Computed values

We ran r²SCAN+SOC on the neutral Ge vacancy (V_Ge) (site 1 of 2) in trigonal Ge1 Y2 in P31m (27-atom cell) and found that its N(E) within ~0.4 eV of EF is 1.153 states/eV per atom.
In experiments on Ti5Si4 (P41212), the formation enthalpy is -0.814 eV/atom (direct reaction calorimetry). When Ti5Si4 in P41212 is calculated with GGA-PBEsol, the E_form is -0.87 eV atom⁻¹.
We ran HSE on the (10-10) surface of Ba2Al in P-62m (22.7 Å film) (remark: doubtful: it includes the strain energy of another functional's geometry) and found that its surface energy per unit area is 0.35 J m⁻².
When a (100) slab of orthorhombic Au1 Cu1 La2 in Pmn2_1 (9.3 Å film) is calculated with HSE, the calculated E_gap is 0.00 eV.
We ran optPBE-vdW on tetragonal Co2 Ge2 Lu1 in I4/mmm and found that its N(E) within ~0.4 eV of EF is 0.700 states/eV per atom.
We ran HSE12 on a (11-20) slab of trigonal Cd1 Mg1 S1 Se1 in P3m1 (10.4 Å film) and found that its calculated Eg^dir is 3.510 eV.
When hexagonal C2 Sb1 Sc4 Te1 in P-6m2 is calculated with PET-MAD-S 1.6 (machine-learned potential), the incompressibility is 95 GPa.
When the (101) surface of Ti2Ru3Ga in P4/mmm (11.5 Å film) is calculated with r²SCAN, the surface energy per unit area is 2.89 J m⁻².